Simulation summary

r²SCAN+rVV10 run on cesium barium tantalum oxide CsBaTaO₄ (P4/nmm) finished: volume per atom = 17.0 Å3/atom
G0W0 from r²SCAN run on ordered Ba₀.₅Ca₀.₅SiN₂ (P2₁/c) finished: calculated Eg^QP (G₀W₀) = 5.04 eV
r²SCAN+U run on orthorhombic perovskite CaCrO₃ finished: net spin moment = 0.00 μ_B/atom
r²SCAN+rVV10 run on Ta7Se2S (C2/m) finished: calculated VBM–CBM gap = 0.00 eV
r²SCAN run on As₄BeSi₂Zn (I4̄2m) finished: volume per atom = 20.1 Å3/atom
r²SCAN+rVV10 run on copper gallium selenide Cu₇Ga₈Se₁₆ (P4̄) finished: net spin moment = 0.00 μ_B/atom
PBEsol run on MoSi2-type AlAu₂ finished: ΔEf = -0.35 eV per atom; vs experimental value: AlAu2 (γ): formation enthalpy -104.7 kJ/mol
r²SCAN run on scandium tantalum carbide Sc₆Ta₂C₇ (C2/m), H at an interstitial site finished: interstitial hydrogen binding energy = 1.50 eV, partial atomic volume of a single added H atom = -1.1 Å3, change in total magnetization of the cell upon insertion of one H atom = -0.93 μ_B
HSE06 run on orthorhombic perovskite O₃ScSm (remark: 4f levels left out) finished: calculated Eg (direct) = 6.23 eV, calculated SOC-corrected band gap = 6.21 eV; vs experimental value: O3ScSm (Pnma): band gap 5.55 eV (film, ellipsometry)
r²SCAN run on nickel nitride Ni₅N (Cmmm) (remark: the magnetic order is undecided) finished: net spin moment = 0.00 μ_B/atom
r²SCAN run on Se₄SiY₅ (I4/m) finished: ΔEf = -1.88 eV per atom
HSE06 with spin-orbit coupling where it matters, over all directions run on Al₆Be₈Ge₂Mg₃N₁₆ (P3̄m1) finished: electron effective mass = 0.39 m0
r²SCAN+rVV10 run on BaCrIKO₃ (P4/nmm) finished: volume per atom = 19.2 Å3/atom
r²SCAN run on intermetallic Y₃Rh₄ (R3̄) finished: volume per atom = 18.9 Å3/atom
r²SCAN run on Ti4W8Au3 (I4mm) finished: net spin moment = 0.00 μ_B/atom
r²SCAN run on GaGeIrPtTa₂ (R3m), (011̄5) surface plane (remark: may be polar) finished: surface energy σ = 2.48 J/m^2
r²SCAN run on intermetallic Ni₉Ir₂Zn (P3̄m1), (101̄1) surface plane finished: work function φ = 4.67 eV
r²SCAN+U+rVV10 run on copper niobium oxide CuNbO₃ (C2/m), (111̄) surface plane finished: IP = 5.87 eV
r²SCAN+rVV10 run on rubidium magnesium telluride Rb₂Mg₇Te₈ (P4̄m2) finished: shear modulus G = 13 GPa, elastic modulus = 33 GPa
r²SCAN run on Th2BeGa2Si3 (P63/mmc), (0001) surface (remark: on (0001), next to Ga and Si) finished: dissociative adsorption barrier of gas-phase H₂ (r2SCAN) = 1.43 eV, r²SCAN transition state energy for dissociative chemisorption of H₂ = 1.43 eV, EFS(H₂ dissociation, adjacent fragments, r²SCAN) = 0.45 eV
r²SCAN run on BrClCs₂F₄Te (P1̄) finished: mass density = 3.78 g/cm3, cohesive energy per atom = 3.32 eV per atom
r²SCAN run on intermetallic ZrPtAu₂ (Pmmn), (201) surface plane finished: work function φ = 4.63 eV
r²SCAN run on intermetallic K₂MgSn (Cmcm), (110) surface plane finished: surface energy σ = 0.33 J/m^2
r²SCAN run on barium protactinium tantalum oxide BaPaTaO₆ (Pna2₁) finished: ΔEf = -3.51 eV per atom
r²SCAN+rVV10 run on palladium gallium fluoride PdGaF₇ (P1̄) finished: ΔEf = -2.01 eV per atom
HSE06 run on Sr3Al2Mo3O6N6 (Ia-3) finished: calculated VBM–CBM gap = 3.29 eV
r²SCAN run on hafnium niobium carbide HfNb₂C₂ (Immm) finished: mass density = 9.28 g/cm3, energy above the lowest-energy combination of other phases = 45 meV/atom, cohesive energy per atom = 7.63 eV per atom, DOS at EF = 0.27 per eV per atom
r²SCAN run on AsClO₂Pb (P2₁2₁2₁) finished: ΔEf = -1.37 eV per atom
r²SCANh run on PbLu15Bi15PdO48 (R3) finished: volume per atom = 15.2 Å3/atom
r²SCAN run on FePtP6 (P2/c) finished: net spin moment = 0.00 μ_B/atom
TASK run on BBe₂N₄P (Pc) finished: calculated Eg^dir − Eg (TASK) = 0.00 eV
r²SCAN+rVV10 run on intermetallic In₈Bi (I4/mmm) finished: net spin moment = 0.00 μ_B/atom